Computed values

Crystal, Space group, System, Functional, Remark, Result, observed
Pt6GeSi2, "P31m, #157", -, WC, doubtful: the cell's symmetry or starting geometry may have kept it from a lower structure, electronic density of states near the Fermi level (within about 0.2 eV) 0.182 states/eV per atom, -
γ-MoC, -, 9 GPa, DFT-PBE, -, computed bandgap energy 0.00 eV, "MoC (phase not stated) at ambient pressure: band gap = 0 eV (a metal, no gap)"
ordered Sn0.25Ge0.75Se, "Pm, #6", +1.5% uniaxial deformation along [010], DFT (LDA), -, strain energy 0.975 meV/atom; uniaxial stress (tension positive) 0.978 GPa, -
tetragonal SiS2, I-42d, -3% uniaxial strain along [100], HSEsol, -, computed bandgap energy 3.76 eV, -
GeBi4Te7, "P-3m1, #164", -1% equibiaxial strain in (0001), rev-vdW-DF2, -, computed direct band gap 0.459 eV, "unstrained GeBi4Te7 (P-3m1): band gap = 0.22 eV (0 K, intrinsic conductivity against temperature)"
CrTiNbN3, P3m1, -, DFT-PBEsol, -, net magnetization 0.37 μ_B/atom, -
TaAl intermetallic, "P-6m2, #187", -, DFT-PBE, doubtful: it includes the strain energy of another functional's geometry, enthalpy of formation -0.18 eV per atom, TaAl (phase not stated): formation enthalpy = -19.2 kcal/mol (298 K)
CdZn6Se2Te5, "R3m, #160", -, Stillinger-Weber (force field), -, polycrystalline shear modulus in the Voigt-Reuss-Hill approximation 24.43 GPa; Hill Young's modulus E_H 64.48 GPa; single-crystal elastic constant C11 92.63 GPa; single-crystal elastic constant C12 44.01 GPa; single-crystal elastic constant C13 40.92 GPa; single-crystal elastic constant C33 100.5 GPa, -
beta-Ga2O3, C2/m, +1.12% shear strain between [001] and [010], DFT-PBEsol, -, average nearest-neighbor distance 1.868 Å; smallest first-neighbour distance of oxygen 1.839 Å; d_max from O to its first coordination shell 2.093 Å, -
Li2WO4, Fd-3m, -1.2% biaxial strain in the (001) plane, DFT-PBEsol, -, min. optical phonon freq. at Γ (imag. as negative) 96.31 1/cm; direction-averaged optical dielectric constant 3.453, -
Y2ScGaN4, Cm, -, DFT-PBEsol, -, hole effective mass (harmonic mean over directions) 0.588 mₑ, -
Cd2AsI, -, "sheet, on the lattice of Cd2AsBr", DFT-HSE06, doubtful, ionization energy 4.69 eV, -